Calculated properties

CdAl4SbAs3Se (space group Pm), +2.25% biaxial strain parallel to (100) by PBEsol → average electron effective mass 0.08 m₀
Ge2SSe (space group Pmn21), +1.6% biaxial strain parallel to (010) by LDA (remark: doubtful: it relaxed to a cell whose proportions differ from the given one's by over 8%) → calculated minimum direct band gap 1.000 eV [experiment: unstrained Ge2SSe (alloy, Pnma): smallest direct gap = 1.38 eV (polarised absorption and photoreflectance)]
alpha-PbO (space group P4/nmm) by MN15-L → calculated E_gap 1.5 eV [experiment: band gap = 1.92 eV (α-PbO litharge, tetragonal)]
SrVF6 (space group R-3m), ferromagnetic (10-11) planes stacked antiferromagnetically by PBEsol → mean atomic volume 13 A^3/atom
CuGa2Te4 (space group P-42m) by HSE06 (remark: doubtful: it includes the strain energy of another functional's geometry) → formation energy -0.3 eV/atom
ZnPbO3 (space group R32) by LDA → elastic stiffness c33 190.9 GPa, elastic stiffness c44 45.28 GPa, isotropic Poisson ratio (VRH) 0.357, longitudinal acoustic velocity (polycrystalline average) 5.080 km/s, transverse sound velocity vt of the polycrystalline aggregate 2.393 km/s, θD^el 349.3 K
NbNi2 (space group Fd-3m), +0.8% biaxial strain in the (001) plane by r2SCAN → mean atomic volume 13 A^3/atom
ZrGeSiN4 (space group Imma) by MACE-MPA-0 (machine-learned potential) → lowest zone-center optical phonon frequency (negative if imaginary) -66.58 cm⁻¹
WMo2Se6 (space group P-6m2), -3% biaxial strain in the (0001) plane by DD-r2SCANH → calculated E_gap 1.5 eV
WCo7 (space group Fm-3m), +2% biaxial (001) strain at constant perpendicular cell length by LDA → energy relative to the unstrained structure 14.30 meV per atom, avg. in-plane stress (+ = tension) 10.65 GPa
GaB3N3P (space group Imm2) by r2SCAN+D3(BJ) (remark: doubtful: it relaxed to a cell whose proportions differ from the given one's by over 8%) → mean atomic volume 16 A^3/atom
Sn3Zn2CdS3Se3 (space group Cm) by HSE06 → calculated minimum direct band gap 1.596 eV
Rh4Co5Ni (space group P-6m2), +2% uniaxial strain parallel to [11-20] by PBEsol → magnetic moment per atom 1.0 μB/atom
Ca2LaAg2Ga7 (space group R-3m) by SevenNet-0 (machine-learned potential) → mean atomic volume 21 A^3/atom
BaSrPbF6 (space group Imm2), +1% uniaxial strain along [100] by PBEsol → calculated E_gap 4.8 eV
Ba2IrO6 (space group Fm-3m), +3% biaxial strain in the (110) plane by r2SCAN+SOC → density of states N(E) averaged over approximately EF ± 0.2 eV 0.636 states/eV per atom, energy relative to the unstrained structure 8.238 meV per atom, avg. in-plane stress (+ = tension) 2.797 GPa